Computed values

When chalcopyrite AgFeSe2 is calculated with r2SCANh, the a is 5.946 Å and the lattice parameter c is 10.973 Å. We ran vdW-DF2 on CeB4 (space group P4/mbm) and found that its enthalpy of formation is -0.56 eV per atom. We ran B3LYP on triclinic B10 Ba2 O17 (space group No. 2) (geometry: r2SCAN) (remark: it relaxed far from the starting structure) and found that its theoretical E_g is 7.95 eV. We ran SCAN on tetragonal Ba1 Mn2 Sb2 (space group No. 139) and found that its theoretical E_g is 0.39 eV. In experiments on Ba1 Mn2 Sb2 (I4/mmm), the band gap is 0.41 eV (tetragonal ThCr2Si2-type, four-probe electrical resistivity). When tetragonal Co1 Sc2 (space group No. 140) is calculated with vdW-DF2, the cell volume per atom is 19.3 Å³/atom. As measured, it has a volume of 19.04 Å³/atom (diffraction). We ran DFT-LDA on cubic La3 S4 (space group No. 220) and found that its enthalpy of formation is -2.29 eV per atom. As measured, it has a formation enthalpy of -401 kcal/mol (298 K). When ureyite (NaCrSi2O6) is calculated with HSE06+D3, the elastic stiffness c33 is 311 GPa, the elastic stiffness c44 is 77.3 GPa and the elastic stiffness c66 is 107 GPa. We ran HSEsol on inverse perovskite LiBaF3 (remark: of the electrons alone, at long wavelengths) and found that its real part of the refractive index is 1.58 and its optical anisotropy Δn is 0.000. In experiments on it, the refractive index is 1.5 (at 589 nm). When fergusonite LaNbO4 (space group No. 15) is calculated with RPBE, the theoretical minimum direct band gap is 4.21 eV. As measured, it has a band gap of 4.35 eV (monoclinic fergusonite, powder, UV-vis diffuse reflectance). We ran G0W0 and the Bethe-Salpeter equation, for the lowest exciton, which may be dark or indirect on monoclinic Ba2 Cl1 Cs1 S4 Sn1 (space group No. 14) (cell and ions relaxed in r2SCAN+rVV10) and found that its theoretical optical bandgap (E_g^opt) is 3.78 eV. Experimentally, Ba2 Cl1 Cs1 S4 Sn1 (α, monoclinic) has a band gap of 2.6 eV. We ran DFT (PBEsol) on YAlO3 (space group Pnma) and found that its aggregate shear modulus is 118 GPa, its orientation-averaged Young's modulus is 297 GPa, its isotropic Poisson ratio ν is 0.256, its elastic stiffness c11 is 307 GPa, its elastic stiffness c12 is 134 GPa and its elastic stiffness c13 is 132 GPa. We ran HSE06 hybrid DFT on trigonal Bi4 Ge1 Te7 (space group No. 164) and found that its theoretical E_g is 1.23 eV. Measurements on it find a band gap of 0.21 eV (electrical resistivity).